First-principles data

r2SCAN run on Pd3S in Cmcm, +1% biaxial strain in the (010) plane finished: unit-cell edge length a = 7.432 Å, b-axis lattice constant = 5.304 Å, c lattice constant = 6.471 Å, density = 9.148 g/cc, avg. NN distance rNN = 2.319 Å, minimum first-shell distance around Pd = 2.299 Å; vs lab value: unstrained Pd3S (Ama2): density 9.57 g/cm³ (single crystal, calculated from measured cell, X-ray)
r2SCAN run on O8SSeTe2 in Cm finished: unit-cell edge length a = 13.03 Å, b-axis lattice constant = 6.660 Å, c lattice constant = 4.434 Å, density = 4.491 g/cc, avg. NN distance rNN = 1.718 Å, ∠(a, c) of the conventional cell = 108.2 degrees
HSE06 run on Cd2S2Se3TeZn4 in Cm finished: unit-cell edge length a = 21.42 Å, b-axis lattice constant = 4.129 Å, c lattice constant = 7.146 Å, density = 5.099 g/cc, avg. NN distance rNN = 2.448 Å, ∠(a, c) of the conventional cell = 109.5 degrees
r2SCAN run on GeSi7 in P-4m2 finished: unit-cell edge length a = 3.864 Å, c lattice constant = 10.93 Å, density = 2.739 g/cc, avg. NN distance rNN = 2.362 Å
r2SCAN+rVV10 run on PbS3 in P21/m, at 1.5 GPa finished: unit-cell edge length a = 5.506 Å, b-axis lattice constant = 4.026 Å, c lattice constant = 8.947 Å, density = 5.287 g/cc, avg. NN distance rNN = 2.287 Å
PBEsol run on AsK3P2 in C2/c finished: unit-cell edge length a = 9.643 Å, b-axis lattice constant = 9.718 Å, c lattice constant = 8.846 Å, density = 2.189 g/cc, avg. NN distance rNN = 2.731 Å, ∠(a, c) of the conventional cell = 111.5 degrees
HSE06+D3 run on C10H10Br6IN2P in C2/m, at 2 GPa finished: unit-cell edge length a = 13.38 Å, b-axis lattice constant = 6.714 Å, c lattice constant = 9.735 Å, density = 3.046 g/cc, avg. NN distance rNN = 1.426 Å, minimum first-shell distance around Br = 2.317 Å
r2SCAN run on Al2B2NP3 in P3m1, -1% uniaxial strain along [11-20] finished: unit-cell edge length a = 3.311 Å, c lattice constant = 11.34 Å, density = 2.832 g/cc, avg. NN distance rNN = 1.945 Å, minimum first-shell distance around B = 1.591 Å, maximum distance from B to its first-shell neighbors = 2.019 Å
r2SCAN run on AuNi4Ti in F-43m, at 2.5 GPa finished: unit-cell edge length a = 6.621 Å, density = 10.98 g/cc, avg. NN distance rNN = 2.475 Å, minimum first-shell distance around Ti = 2.745 Å, maximum distance from Ti to its first-shell neighbors = 2.867 Å, volume change = -1.151 %
r2SCAN run on Cu7Pt5 in Cm, -3% biaxial strain in the (001) plane finished: unit-cell edge length a = 10.95 Å, b-axis lattice constant = 3.647 Å, c lattice constant = 8.619 Å, density = 15.14 g/cc, avg. NN distance rNN = 2.539 Å, minimum first-shell distance around Pt = 2.519 Å
r2SCAN run on CuGa3Y2Zn4 in P-4m2 finished: unit-cell edge length a = 4.089 Å, c lattice constant = 10.50 Å, density = 6.732 g/cc, avg. NN distance rNN = 2.580 Å, minimum first-shell distance around Y = 3.122 Å, maximum distance from Y to its first-shell neighbors = 3.353 Å
r2SCAN run on Co4CuSe8 in F-43m, -0.5% biaxial strain in the (111) plane finished: unit-cell edge length a = 9.863 Å, density = 6.445 g/cc, avg. NN distance rNN = 2.339 Å, minimum first-shell distance around Se = 2.331 Å, maximum distance from Se to its first-shell neighbors = 2.388 Å, strain perpendicular to the (111) plane = 0.584 %
r2SCAN run on Sc5HfN6 in C2/m finished: unit-cell edge length a = 5.521 Å, b-axis lattice constant = 9.557 Å, c lattice constant = 5.519 Å, density = 5.895 g/cc, avg. NN distance rNN = 2.233 Å, ∠(a, c) of the conventional cell = 109.5 degrees
r2SCAN run on Ba4I2PbSe in P2/m finished: unit-cell edge length a = 8.523 Å, b-axis lattice constant = 5.005 Å, c lattice constant = 8.839 Å, density = 5.084 g/cc, avg. NN distance rNN = 3.449 Å, ∠(a, c) of the conventional cell = 109.3 degrees
rVV10 run on C20H20AsF6O4S12 in P-1, at 3 GPa finished: unit-cell edge length a = 5.229 Å, b-axis lattice constant = 8.993 Å, c lattice constant = 15.55 Å, density = 2.266 g/cc, avg. NN distance rNN = 1.350 Å, minimum first-shell distance around H = 1.089 Å; vs lab value: C20H20AsF6O4S12 (P-1): a = 5.752, b = 9.428, c = 15.874 Å (single crystal, 293 K, single-crystal X-ray diffraction, on the paper's own axes)
PBEsol run on Hg3Te4Zn in R3m finished: unit-cell edge length a = 4.532 Å, c lattice constant = 44.42 Å, density = 7.425 g/cc, avg. NN distance rNN = 2.749 Å
HSE06 run on cesium lead bromide in Cmcm finished: unit-cell edge length a = 4.534 Å, b-axis lattice constant = 15.35 Å, c lattice constant = 11.47 Å, density = 4.824 g/cc, avg. NN distance rNN = 3.163 Å, minimum first-shell distance around Pb = 3.017 Å; vs lab value: CsPbBr3 (orthorhombic, Pnma): density 4.86 g/cm³
HSE06 run on B2 strontium sulfide, at 4.5 GPa finished: unit-cell edge length a = 3.561 Å, density = 4.401 g/cc, avg. NN distance rNN = 3.084 Å, minimum first-shell distance around Sr = 3.084 Å, maximum distance from Sr to its first-shell neighbors = 3.084 Å, volume change = -6.754 %; vs lab value: SrS (Fm-3m) at ambient pressure: density 3.643 g/cm³
HSE06+D3 run on C2H8NO2P in P21/c finished: unit-cell edge length a = 5.845 Å, b-axis lattice constant = 6.144 Å, c lattice constant = 13.07 Å, density = 1.564 g/cc, avg. NN distance rNN = 1.167 Å, ∠(a, c) of the conventional cell = 99.32 degrees
r2SCAN run on Cu6GeSi in Pmm2, -2% uniaxial strain along [100] finished: unit-cell edge length a = 4.044 Å, b-axis lattice constant = 5.245 Å, c lattice constant = 4.511 Å, density = 8.366 g/cc, avg. NN distance rNN = 2.508 Å, minimum first-shell distance around Si = 2.489 Å
r2SCAN run on ZrB12 in Fm-3m, +1.2% biaxial strain in the (111) plane finished: unit-cell edge length a = 7.446 Å, density = 3.556 g/cc, avg. NN distance rNN = 1.775 Å, minimum first-shell distance around Zr = 2.755 Å, maximum distance from Zr to its first-shell neighbors = 2.776 Å, strain perpendicular to the (111) plane = -0.221 %; vs lab value: unstrained ZrB12 (Fm-3m): a = 7.408 Å; unstrained ZrB12 (cubic, Fm-3m): density 3.63 g/cm³
HSE06+D3 run on C10H5Cl2NO2 in P-1, at 2 GPa finished: unit-cell edge length a = 7.257 Å, b-axis lattice constant = 7.743 Å, c lattice constant = 8.517 Å, density = 1.939 g/cc, avg. NN distance rNN = 1.237 Å, minimum first-shell distance around H = 1.037 Å; vs lab value: C10H5Cl2NO2 (P-1): a = 7.5, b = 8.402, c = 8.732 Å (single crystal, 173 K, single-crystal X-ray diffraction, on the paper's own axes)
r2SCAN run on La2PdRh2Si3 in Amm2 finished: unit-cell edge length a = 4.175 Å, b-axis lattice constant = 4.177 Å, c lattice constant = 17.53 Å, density = 7.324 g/cc, avg. NN distance rNN = 2.621 Å
rVV10 run on C4Te6 in P21/c (remark: doubtful) finished: unit-cell edge length a = 6.925 Å, b-axis lattice constant = 7.215 Å
PBEsol run on Ga2Mn5Si in I4/mmm (remark: doubtful: the cells may be in different spin or electronic states, so their differences needn't come from the stated change) finished: unit-cell edge length a = 3.716 Å, c lattice constant = 13.85 Å, density = 7.678 g/cc, avg. NN distance rNN = 2.508 Å
r2SCAN run on CuInS3Sn in Ama2 finished: unit-cell edge length a = 10.41 Å, b-axis lattice constant = 12.28 Å, c lattice constant = 3.926 Å, density = 5.208 g/cc, avg. NN distance rNN = 2.399 Å
HSE06 run on distorted-rutile niobium dioxide in I41/a, at 3 GPa finished: unit-cell edge length a = 13.65 Å, c lattice constant = 5.920 Å, density = 6.018 g/cc, avg. NN distance rNN = 1.942 Å, minimum first-shell distance around O = 1.909 Å, maximum distance from O to its first-shell neighbors = 2.157 Å; vs lab value: NbO2 (I41/a) at ambient pressure: density 5.9 g/cm³ (single crystal, 293 K); NbO2 (tetragonal, distorted rutile superstructure, I41/a) at ambient pressure: a = 13.71, c = 5.985 Å (X-ray diffraction)
rVV10 run on TiSnSe2Te2 in P2/m finished: unit-cell edge length a = 6.230 Å, b-axis lattice constant = 3.746 Å, c lattice constant = 7.239 Å, density = 5.699 g/cc, avg. NN distance rNN = 2.725 Å, ∠(a, c) of the conventional cell = 90.76 degrees
r2SCAN run on Cd8S6SeTe in Pm finished: unit-cell edge length a = 7.336 Å, b-axis lattice constant = 4.242 Å, c lattice constant = 14.09 Å, density = 4.994 g/cc, avg. NN distance rNN = 2.568 Å, ∠(a, c) of the conventional cell = 100.1 degrees
HSE06+D3 run on C14H14N4O6 in P-1 finished: unit-cell edge length a = 3.750 Å, b-axis lattice constant = 7.429 Å, c lattice constant = 12.33 Å, density = 1.631 g/cc, avg. NN distance rNN = 1.134 Å, minimum first-shell distance around O = 1.240 Å; vs lab value: a = 3.671, b = 7.603, c = 12.478 Å (single crystal, 100 K, single-crystal X-ray diffraction, on the paper's own axes)
HSE06 run on Ca2GeS4 in P21/m, +1.2% uniaxial strain along [001] finished: unit-cell edge length a = 6.545 Å, b-axis lattice constant = 6.670 Å, c lattice constant = 7.831 Å, density = 2.865 g/cc, avg. NN distance rNN = 2.381 Å, minimum first-shell distance around Ca = 2.826 Å; vs lab value: unstrained Ca2GeS4 (orthorhombic, Pnma): density 2.58 g/cm³
HSE06 run on FeSi2 in Cmce, at 6 GPa finished: unit-cell edge length a = 9.673 Å, b-axis lattice constant = 7.592 Å, c lattice constant = 7.657 Å, density = 5.292 g/cc, avg. NN distance rNN = 2.277 Å, minimum first-shell distance around Fe = 2.274 Å; vs lab value: FeSi2 (Cmce): a = 9.879, b = 7.801, c = 7.837 Å (polycrystal, 295 K, powder X-ray diffraction, on the paper's own axes); FeSi2 (Cmce) at ambient pressure: density 4.74 g/cm³